AuGaCl₄ [C2/m, no. 12] by PBE+D3(BJ) -> me* 0.43 m0
ScNbGe2 [Pmn21], +1.5% biaxial strain in the (100) plane by DFT (PBE) -> distance from scandium to the furthest atom in its first coordination sphere 3.130 Å, strain along the (100) plane normal -1.273 %
SnSiO₄ [P6₃mc, no. 186] by LDA+U -> me* 0.53 m0
LiBaGaF₆ [P312, no. 149] by DFT (PBE) -> elastic constant C33 81.73 GPa, elastic constant C44 30.60 GPa
Ti₂Ni₂GeSi [P2₁/m, no. 11], (010) biaxial strain, ε = -1% by DFT (r2SCAN) -> calculated VBM–CBM gap 0.00 eV
Ca₃Zr₂SnO₉ [P4/mmm, no. 123], at a pressure of 3 GPa by DFT (r2SCAN) -> volume per atom 13.4 Å³/atom
rock-salt barium monoselenide by AM05 (remark: without LO-TO splitting) -> highest-frequency Γ mode without LO–TO splitting 102 cm^-1 [lab value: highest zone-centre phonon = 100 cm⁻¹ (infrared reflection TO mode)]
MgCdZn₂S₄ [P3m1, no. 156], (0001) biaxial strain, ε = +1.5% by DFT (PBEsol) -> volume per atom 21.7 Å³/atom
SiPb [P6₃mc, no. 186], at a pressure of 2 GPa by PET-OMAD-S (machine-learned potential) -> volume per atom 28.3 Å³/atom
PdTe2 [Pa-3] by PET-OMat-S (machine-learned potential) -> E_form -0.31 eV atom⁻¹ [lab value: PdTe2 (P-3m1): formation enthalpy = -75.75 kJ/mol (298.15 K, solution calorimetry)]
CeMg [Pm3̄m, no. 221], uniaxially strained by +2.4% along [001] by PET-OMat-S (machine-learned potential) -> lowest Γ-point phonon frequency excluding acoustic modes (imaginary reported as negative) 214.5 cm^-1
Sr₂ZnN₂ [I4/mmm, no. 139], (100) biaxial strain, ε = +2% by DFT-LDA (remark: doubtful) -> direction-averaged optical dielectric constant 6.344, n_avg (long-wavelength limit, mean over directions) 2.519